Computed values

| compound | symmetry | system | lab value | method | remark | result |
|---|---|---|---|---|---|---|
| LaYRu4Si4 | Cmmm | - | - | DFT (PBEsol) | - | N(E) within ~0.4 eV of EF 0.506 states/eV per atom; Hill shear modulus 80.65 GPa; Hill-averaged Young's modulus 205.5 GPa; highest Gamma-point phonon wavenumber of the calculated cell 401.5 1/cm; E_mix (ref. LaRu2Si2 and YRu2Si2, both I4/mmm) 8.021 meV atom⁻¹; Voigt-Reuss-Hill Poisson ratio ν_VRH 0.274 |
| C4NbTi3 | Pm-3m | - | Ti0.75Nb0.25C (alloy, Fm-3m): Young's modulus 497 GPa (nanoindentation) | DFT (PBEsol) | - | N(E) within ~0.4 eV of EF 0.249 states/eV per atom; Hill shear modulus 202.6 GPa; Hill-averaged Young's modulus 490.4 GPa; highest Gamma-point phonon wavenumber of the calculated cell 631.7 1/cm; E_mix (ref. TiC and NbC, both Fm-3m) -30.90 meV atom⁻¹; Voigt-Reuss-Hill Poisson ratio ν_VRH 0.211 |
| MgAg | R-3m | - | - | DFT (LDA) | - | N(E) within ~0.4 eV of EF 0.280 states/eV per atom |
| CaP4Pd4Sr | Cmmm | - | - | AM05 | - | N(E) within ~0.4 eV of EF 0.368 states/eV per atom; E_mix (ref. SrPd2P2 and CaPd2P2, both I4/mmm) 3.261 meV atom⁻¹ |
| Al5W | P6322 | - | - | DFT (LDA) | - | N(E) within ~0.4 eV of EF 0.182 states/eV per atom |
| Ta7W | Im-3m | - | - | DFT (PBEsol) | - | N(E) within ~0.4 eV of EF 1.151 states/eV per atom; Hill shear modulus 71.34 GPa; Hill-averaged Young's modulus 193.2 GPa; C11 307.3 GPa; C12 176.7 GPa; C44 75.64 GPa |
| rock-salt CTi | Fm-3m | - | - | DFT (PBE) | - | N(E) within ~0.4 eV of EF 0.166 states/eV per atom; Drude plasma energy ħω_p averaged over directions 3.563 eV; orientation-averaged ρλ product 23.68 10⁻¹⁶ Ω m² |
| Ag | - | - | plasma energy 9 eV (approximate, Drude plasma energy) | DFT (PBEsol) | - | N(E) within ~0.4 eV of EF 0.262 states/eV per atom; Drude plasma energy ħω_p averaged over directions 9.213 eV; orientation-averaged ρλ product 8.325 10⁻¹⁶ Ω m² |
| MgZn | Pmma | - | - | LAK | - | N(E) within ~0.4 eV of EF 0.244 states/eV per atom |
| ullmannite-type PdSbS | P213 | - | - | DFT (LDA) | - | N(E) within ~0.4 eV of EF 0.402 states/eV per atom |
| B4HfNb | Pmmm | - | - | LAK | - | N(E) within ~0.4 eV of EF 0.227 states/eV per atom |
| Ru2Ti | I4/mcm | keeping the TiSb2 lattice | - | DFT (LDA) | - | N(E) within ~0.4 eV of EF 1.680 states/eV per atom |
| AlOs | Pm-3m | - | - | DFT (PBEsol) | - | N(E) within ~0.4 eV of EF 0.672 states/eV per atom; Hill shear modulus 128.5 GPa; Hill-averaged Young's modulus 330.2 GPa; C11 376.8 GPa; C12 195.3 GPa; C44 162.2 GPa |
| V3W | Fm-3m | - | - | DFT (PBEsol) | - | N(E) within ~0.4 eV of EF 1.346 states/eV per atom; Hill shear modulus 57.47 GPa; Hill-averaged Young's modulus 159.1 GPa; highest Gamma-point phonon wavenumber of the calculated cell 286.1 1/cm; ΔE_mix vs. Im-3m V and Im-3m W -42.76 meV atom⁻¹; Voigt-Reuss-Hill Poisson ratio ν_VRH 0.384 |
| Nb | - | - | plasma energy 7.91 eV (from infrared Drude fit, optical), product of resistivity and mean free path 3.7 10⁻¹⁶ Ω m² (the empirical constant of Goodman and Kuhn) | DFT (r2SCAN) | - | N(E) within ~0.4 eV of EF 1.346 states/eV per atom; Drude plasma energy ħω_p averaged over directions 9.246 eV; orientation-averaged ρλ product 3.978 10⁻¹⁶ Ω m² |
| AgFe | P4/mmm | - | - | rSCAN | - | N(E) within ~0.4 eV of EF 0.619 states/eV per atom; spin polarisation in the vicinity of the Fermi level -59.99 %; maximum local spin moment 3.212 Bohr magnetons |
| hexagonal B2Mg | - | - | shear modulus 115.3 GPa (ceramic, resonant ultrasound spectroscopy), Young's modulus 273.5 GPa (ceramic, resonant ultrasound spectroscopy) | DFT (PBEsol) | - | N(E) within ~0.4 eV of EF 0.227 states/eV per atom; Hill shear modulus 125.5 GPa; Hill-averaged Young's modulus 295.9 GPa; C11 437.5 GPa; C13 33.65 GPa; C33 278.9 GPa |
| B6Ta2V | R-3m | - | - | DFT (LDA) | - | N(E) within ~0.4 eV of EF 0.390 states/eV per atom |
| Al5Mo | P6322 | - | - | DFT (LDA) | - | N(E) within ~0.4 eV of EF 0.197 states/eV per atom |
| B2 MgRh | - | - | - | BLYP | - | N(E) within ~0.4 eV of EF 0.836 states/eV per atom |
| Pd | - | - | - | LAK | doubtful | N(E) within ~0.4 eV of EF 1.499 states/eV per atom |
| BaLi3 | Fm-3m | - | - | DFT (PBEsol) | - | N(E) within ~0.4 eV of EF 0.981 states/eV per atom; highest Gamma-point phonon wavenumber of the calculated cell 216.4 1/cm |
| Li7Zn | P-6m2 | - | - | revTPSS | - | N(E) within ~0.4 eV of EF 0.417 states/eV per atom |
| C2HfZr | P4/mmm | 1:1 superlattice | - | DFT (PBE) | - | N(E) within ~0.4 eV of EF 0.153 states/eV per atom |